Calculations on Bi2FeAlO6 (space group R3) (+3% uniaxial strain along [0001]) with PBE (remark: doubtful) yield a hole mass (harmonic mean over directions) of 5.479 m_e.

With LDA, we obtain for Ga5Al2P2As5 (space group R3m) an energy of formation of -0.40 eV per atom.

With LDA, we obtain for GaAlAsSb (space group R3m) (remark: doubtful: it includes the strain energy of another functional's geometry) an energy of formation of -0.24 eV per atom.

With PBE, we obtain for h-MgO (space group P63/mmc) (+1.5% uniaxial strain along [0001]) a mean transverse strain of -0.370 %.

Calculations on ordered W₀.₅Mo₁.₅N (space group C2/m, #12) with r²SCAN+rVV10 yield a volume of 12.0 Å³ per atom.

Calculations on a 2D form of gallium germanium telluride with MS2 yield an electron affinity of 3.85 eV.

Calculations on tetragonal germania (-0.5% biaxial strain in the (001) plane) with PBE+D3(BJ)-ATM (remark: without LO-TO splitting) yield a top optical phonon of 814 cm⁻¹. When unstrained GeO2 (rutile-type, P42/mnm) is measured, the highest zone-centre phonon is 873 cm⁻¹ (300 K, micro-Raman spectroscopy).

With PBE, we obtain for HfN₂Ru (space group P3̄m1, #164) (remark: doubtful) an energy of formation of -0.33 eV per atom.

With PBE0, we obtain for In2PSb (space group P-4m2) a theoretical band gap of 0.94 eV.

With revTPSS, we obtain for ordered W₀.₃₇₅Mo₀.₆₂₅N (space group P3̄m1, #164) a density of states within about 0.4 eV of the Fermi level of 0.373 states/eV per atom.

With PBE+D3(BJ), we obtain for Bi4Se3Te3 (space group Pm) (+1% biaxial strain in the (001) plane) (remark: doubtful: the k-points may have missed a band edge, or a crossing of bands) a mean electron mass of 0.15 electron masses.

With PET-OMAD-S (machine-learned potential), we obtain for ordered Zr₀.₅Ti₀.₅N (space group P4/mmm, #123) (at 1.5 GPa) a lowest optical phonon at the zone centre (negative if imaginary) of 227.7 cm⁻¹.

Calculations on ilmenite-type LN with GW (G₀W₀@PBE) yield a theoretical smallest direct gap of 5.744 eV. Experiment gives LiNbO3 (R3c) a smallest direct gap of 3.9 eV (single crystal, 298 K, direct transition).

Calculations on CCo₃Hg (space group Pm3̄m, #221) with PBE yield a volume of 11.4 Å³ per atom.

Calculations on ordered BaSe₀.₅S₀.₅ (space group P4/mmm, #123) (+1.2% biaxial strain in the (001) plane) with PBEsol yield an energy relative to the unstrained cell of 2.805 meV/atom and a mean in-plane stress, positive in tension of 1.212 GPa.

Calculations on AsCaIn (space group P6₃/mmc, #194) with MACE-MPA-0 (machine-learned potential) yield an elastic constant C11 of 55.15 GPa, an elastic constant C12 of 73.01 GPa, an elastic constant C13 of 26.35 GPa, an elastic constant C33 of 49.30 GPa and an elastic constant C44 of 11.31 GPa.

Calculations on S₄SnTi (space group P3m1, #156) (+2% biaxial strain in the (0001) plane) with GW (G₀W₀@PBE) yield a theoretical band gap of 1.28 eV.

Calculations on PbSSeZn (space group P6̄m2, #187) with rev-vdW-DF2 yield an energy of formation of -0.40 eV per atom.

With PBE, we obtain for titanium mononitride a volume of 9.6 Å³ per atom. Measurements on it find a volume of 9.51 Å³/atom (diffraction).

Calculations on D022 Ni₃V (-0.5% uniaxial strain along [001]) with PBEsol yield a density of states within about 0.2 eV of the Fermi level of 0.654 states/eV per atom, a mean Fermi velocity of 2.745 10⁵ m/s, an energy relative to the unstrained cell of 0.209 meV/atom and a uniaxial stress, positive in tension of -1.138 GPa.

With HSE06, we obtain for AsGa₂In₂P₃ (space group R3m, #160) a theoretical smallest direct gap of 1.033 eV.

Calculations on a 2D form of MoSSe with r²SCAN+rVV10 (remark: doubtful) yield an electron affinity of 4.40 eV.

With PBEsol, we obtain for Ba3HfSn2O9 (space group P4/mmm) (-1% uniaxial strain along [110]) a lattice constant a of 4.124 Å, a lattice constant c of 12.38 Å, a density of 7.666 g/cm³, a mean distance to the nearest neighbour of 2.229 Å, a shortest distance from O to its first shell of neighbours of 2.060 Å and a longest distance from O to its first shell of neighbours of 2.067 Å.

With PET-OMAD-S (machine-learned potential), we obtain for ClGeSbSn (space group Amm2, #38) (remark: without LO-TO splitting) a top optical phonon of 162 cm⁻¹.